{"compound": "willemite-II silicon nitride", "space_group": "I-43d", "observed": "Si3N4 (P63): formation enthalpy -828 kJ/mol (powder, 298.15 K, fluorine combustion calorimetry)", "method": "r2SCAN+D3(BJ)", "remark": "doubtful: it includes the strain energy of another functional's geometry", "E_f [eV/atom]": -1.25}
{"compound": "rutile titanium dioxide", "space_group": "P4_2/mnm", "observed": "formation enthalpy -942 kJ/mol (rutile, 298 K)", "method": "DFT (r2SCAN)", "E_f [eV/atom]": -3.32}
{"compound": "barium disilicide (BaSi2)", "space_group": "I4_1/amd", "observed": "BaSi2 (Pnma): formation enthalpy -0.484 eV/atom (powder, Knudsen effusion vapour pressures)", "method": "revPBE", "remark": "doubtful: it includes the strain energy of another functional's geometry", "E_f [eV/atom]": -0.30}
{"compound": "HfZrBr7Cl", "space_group": "P1", "method": "rVV10", "remark": "doubtful: it includes the strain energy of another functional's geometry", "E_f [eV/atom]": -1.74}
{"compound": "Si3GeO8", "space_group": "P3", "method": "MACE-MPA-0 (machine-learned potential)", "E_f [eV/atom]": -2.67}
{"compound": "SnCaZn2Hf4O12", "space_group": "Immm", "method": "DFT-PBEsol", "E_f [eV/atom]": -2.83}
{"compound": "SnC2Si5", "space_group": "Cm", "method": "MACE-MPA-0 (machine-learned potential)", "E_f [eV/atom]": 0.19}
{"compound": "CdI2-type magnesium bromide", "system": "ultrathin sheet, 1 ML", "method": "PET-OMAD-S+D3(BJ) (machine-learned potential)", "E_f [eV/atom]": -1.69}
{"compound": "MgGe2O5", "space_group": "Cmcm", "method": "DFT (r2SCAN)", "E_f [eV/atom]": -2.06}
{"compound": "YGaSc2Al2N6", "space_group": "C2", "method": "MACE-MPA-0 (machine-learned potential)", "E_f [eV/atom]": -1.24}
{"compound": "Ge2N2O", "space_group": "Cmc2_1", "method": "DFT-PBEsol", "remark": "doubtful: it includes the strain energy of another functional's geometry", "E_f [eV/atom]": -0.59}
{"compound": "Pt4SiGe3", "space_group": "I4mm", "method": "rSCAN", "remark": "doubtful: it includes the strain energy of another functional's geometry", "E_f [eV/atom]": -0.41}